The Ir_{W} defect in 2H-tungsten diselenide in P63/mmc (1 in 8) was studied in HSE06+D3(BJ), where its calculated largest spacing between adjacent energy levels near the Fermi level equals 0.356 eV and its calculated E_LUMO − E_HOMO equals 0.000 eV. In the lab, undoped WSe2 (2H, P63/mmc) shows a band gap of 1.3 eV (time-resolved ARPES).
Within rev-vdW-DF2, the v_{S}^0 defect in CaAl2S2Se2 in Cccm (56-atom cell) is found to have a calculated largest spacing between adjacent energy levels near the Fermi level of 2.329 eV and a calculated E_LUMO − E_HOMO of 2.329 eV.
Within vdW-DF2, InGa4AlP6 in C2 is found to have a calculated largest spacing between adjacent energy levels near the Fermi level of 0.825 eV and a calculated E_LUMO − E_HOMO of 0.825 eV.
Within HSE06 hybrid DFT, a neutral Cl vacancy (2-fold site) in GeFCl in P1 (36-atom cell) is found to have a calculated largest spacing between adjacent energy levels near the Fermi level of 1.955 eV, a calculated E_LUMO − E_HOMO of 1.708 eV, a total spin moment ms of the cell of 1 μ_B and a largest local magnetic moment (spin contribution) of 0.119 μ_B.
Within HSE06+D3(BJ), the Li_{Si} defect in orthorhombic silicon diselenide (1 in 12) is found to have a calculated largest spacing between adjacent energy levels near the Fermi level of 1.731 eV, a calculated E_LUMO − E_HOMO of 0.289 eV, a total spin moment ms of the cell of 3 μ_B and a largest local magnetic moment (spin contribution) of 0.421 μ_B. Experiment gives undoped SiSe2 (phase not stated) a band gap of 2.4 eV.
A neutral Mg vacancy in MgSe2 in Pnnm (24-atom cell) was studied in optB88-vdW, where its calculated largest spacing between adjacent energy levels near the Fermi level equals 1.148 eV and its calculated E_LUMO − E_HOMO equals 0.000 eV.
The S_{I} defect (site 2 of 5) in niobium pentaiodide (NbI5) in P21/c (1 in 20) was studied in HSE06+D3(BJ), where its calculated largest spacing between adjacent energy levels near the Fermi level equals 0.671 eV and its calculated E_LUMO − E_HOMO equals 0.000 eV. In the lab, undoped NbI5 (phase not stated) shows a band gap of 1.0 eV.
Hf4TiS10 in P-3m1 was studied in DFT-LDA, where its calculated largest spacing between adjacent energy levels near the Fermi level equals 0.395 eV and its calculated E_LUMO − E_HOMO equals 0.395 eV.
Within Hartree-Fock, Ge substituting for Si in BeSiSb2 in I-42d (10% Ge) is found to have a calculated largest spacing between adjacent energy levels near the Fermi level of 5.798 eV and a calculated E_LUMO − E_HOMO of 5.798 eV.
Within HISS, K3BiAs6Se12 in P-3 is found to have a calculated largest spacing between adjacent energy levels near the Fermi level of 2.445 eV and a calculated E_LUMO − E_HOMO of 2.445 eV.
Cd3SSeTe in P63mc was studied in r2SCAN meta-GGA, where its calculated largest spacing between adjacent energy levels near the Fermi level equals 0.510 eV and its calculated E_LUMO − E_HOMO equals 0.510 eV.
MgBeSi2As4 in I-4 was studied in HSE06 hybrid DFT, where its calculated largest spacing between adjacent energy levels near the Fermi level equals 1.802 eV and its calculated E_LUMO − E_HOMO equals 1.802 eV.
Within HSE06 hybrid DFT, the Mg_{Mo} defect (site 1 of 2) in alpha-nickel molybdate (1 in 4) (remark: doubtful) is found to have a calculated largest spacing between adjacent energy levels near the Fermi level of 0.882 eV. As measured, undoped NiMoO4 (C2/m) has a band gap of 2.2 eV.
The Ag_{Zn} defect in kesterite copper zinc tin sulfide (1 in 4) was studied in MS1, where its calculated largest spacing between adjacent energy levels near the Fermi level equals 0.375 eV and its calculated E_LUMO − E_HOMO equals 0.000 eV.
The Zn_{Hg} defect in wurtz-stannite Cu2HgSiS4 (1 in 4) was studied in DFT-LDA, where its calculated largest spacing between adjacent energy levels near the Fermi level equals 0.609 eV and its calculated E_LUMO − E_HOMO equals 0.609 eV.
Within HSE06 hybrid DFT, a neutral Tl-on-Si antisite in Tl2MnSiSe4 in I-42m (32-atom cell) (remark: not the ground state) is found to have a calculated largest spacing between adjacent energy levels near the Fermi level of 0.770 eV, a calculated E_LUMO − E_HOMO of 0.000 eV, a total spin moment ms of the cell of 19 μ_B and a largest local magnetic moment (spin contribution) of 4.451 μ_B.